Simulation summary

GeBi<sub>2</sub>Te<sub>4</sub> (R3m), 2D sheet, 1 ML by rev-vdW-DF2 (remark: doubtful) => electron affinity 4.43 eV
Cd3ZnSe4 (Pc) by Stillinger-Weber (force field) => average volume per atom 26.4 Å^3/atom
TaNbVN<sub>3</sub> (Amm2) by TPSS (remark: doubtful: it includes the strain energy of another functional's geometry) => formation energy from the elements -1.17 eV/atom
GeSSe, 2D sheet by GGA-PBEsol => vacuum work function 5.82 eV
zinc-blende SiGe (110) surface, film thickness: 11.8 Å, termination: H by PBE0@PBE => ionization potential 5.14 eV
Hf<sub>2</sub>ZrCN<sub>2</sub> (10-10) surface (P-3m1), 11.3 Å slab by optB88-vdW (remark: doubtful: it includes the strain energy of another functional's geometry) => γ<sub>surf</sub> 3.06 J m⁻²
InGa<sub>2</sub>AlP<sub>4</sub> (010) surface (Cm), 5.9 Å slab by PBE+D3(BJ) => ionization potential 5.48 eV
Ag (silver), (111) slab, roughly 10 angstroms thick by GGA-PBEsol => vacuum work function 4.51 eV
K5NaAu2O2 (I4/mmm) by GGA-PBEsol => compression modulus 23 GPa
K<sub>2</sub>AgNbS<sub>4</sub> (Fddd) by GGA-PBE => average volume per atom 29.0 Å^3/atom [measured: volume = 27.62 Å³/atom (diffraction)]
NbMnP (010) surface (Pnma), 3.6 Å slab by GGA-PBEsol => net magnetic moment μ 0.47 μB per atom
TiMo<sub>7</sub>N<sub>8</sub> (P3m1), neutral vacant nitrogen site (site 3 of 4), 32-atom host supercell by GGA-PBEsol => mean radial displacement of the defect's first coordination shell (positive outward) 0.025 Å, largest displacement of a host atom 0.088 Å
Ge<sub>4</sub>Si (C2/m) by SevenNet-0 (machine-learned potential) => formation energy from the elements -0.01 eV/atom
GaAl<sub>6</sub>As<sub>7</sub> (Cm), neutral arsenic on the aluminum site (site 3 of 6), vs. pure elements, 42 atoms/cell by r²SCAN (remark: doubtful: it includes the strain energy of another functional's geometry) => defect formation enthalpy ΔH<sub>f</sub> 2.64 eV
InGa2Al2AsP4 (Cm) by HSE06@PBE => theoretical band gap 2.21 eV
RuPdZnPb (P4mm) by MACE-MPA-0 (machine-learned potential) => C<sub>44</sub> 29.81 GPa, Voigt-Reuss-Hill Poisson ratio ν<sub>VRH</sub> 0.386, polycrystalline longitudinal sound velocity 3.525 km s⁻¹, v<sub>t</sub> (polycrystal) 1.517 km s⁻¹, θ<sub>D</sub> from elastic constants 198.9 K
AlGaZnO<sub>4</sub> (R3m) by GGA-PBE => electron effective mass 0.28 m0
WGeSi (100) surface (C2/m), 16.0 Å slab by GGA-PBEsol => DOS near E<sub>F</sub> (about ±0.2 eV) 0.519 states/eV per atom
MgZnO<sub>2</sub> (Pmc2<sub>1</sub>) by GGA-PBE => Hill-averaged shear modulus G<sub>H</sub> 44.34 GPa, Young's modulus (Voigt–Reuss–Hill average) 118.7 GPa
LaIrSi<sub>3</sub> (I4mm), neutral interstitial oxygen atom, 25-atom host supercell by GGA-PBEsol => largest displacement of a host atom 0.350 Å
SnGe<sub>2</sub>N<sub>4</sub> (010) surface (P2<sub>1</sub>/m), 6.4 Å slab by GGA-PBEsol (remark: doubtful: it includes the strain energy of another functional's geometry) => γ<sub>surf</sub> 1.75 J m⁻²
CoNiGeSi (Pmm2) by r²SCAN => lattice parameter along the a axis 2.984 Å, cell parameter along the b axis 3.357 Å, lattice constant c 4.747 Å, crystallographic density D<sub>x</sub> 7.626 g/cm3, mean NN distance 2.349 Å, minimum atomic pair distance r<sub>min</sub> 2.330 Å
Al<sub>5</sub>AsSb<sub>4</sub> (Cm) by GGA-PBEsol => lattice parameter along the a axis 7.412 Å, cell parameter along the b axis 4.299 Å, lattice constant c 17.64 Å, crystallographic density D<sub>x</sub> 4.157 g/cm3, mean NN distance 2.599 Å, mean separation ⟨d⟩ between antimony and its 4 closest neighbors 2.645 Å
CaSeO<sub>3</sub> (calcium selenite) (Pnma), (110) slab, 5.2 Å slab by GGA-PBE => ionization potential 6.36 eV
Re<sub>7</sub>B<sub>3</sub> (P6<sub>3</sub>mc), neutral vacant rhenium site (site 3 of 3), 40-atom host supercell by r²SCAN => largest displacement of a host atom 0.245 Å
rhombohedral aluminum carbide (11-20) surface, 8.4 Å slab by DFT-LDA => theoretical band gap 0.93 eV [measured: bulk Al4C3 (R-3m): band gap = 2.3 eV (single crystal, optical absorption)]
Hf<sub>2</sub>TiC<sub>3</sub> (001) surface (Immm), 19.1 Å slab by GGA-PBEsol => γ<sub>surf</sub> 3.84 J m⁻²
Ge<sub>2</sub>Si (I4/mmm) by rev-vdW-DF2 => lattice parameter along the a axis 3.257 Å, lattice constant c 10.50 Å, crystallographic density D<sub>x</sub> 5.165 g/cm3, mean NN distance 2.724 Å, mean spacing of neighbouring layers 5.252 Å
InAl<sub>2</sub>N<sub>3</sub> (Cmc2<sub>1</sub>) by HSE06@PBE => theoretical band gap 2.68 eV
Cd<sub>2</sub>P<sub>3</sub>I (001) surface (C2/c), 14.7 Å slab by GGA-PBE => vacuum work function 4.89 eV
ilmenite-type magnesium metastannate by HSE06@PBE => theoretical band gap 4.39 eV [measured: MgSnO3 (phase not stated): optical gap = 3.38 eV (film, direct allowed, spray-deposited from 1:1 Mg:Sn solution, annealed at 500 C, Tauc plot)]
Ca<sub>3</sub>H<sub>2</sub>I<sub>4</sub> (100) surface (I4/mmm), 8.9 Å slab by GGA-PBEsol => γ<sub>surf</sub> 0.14 J m⁻²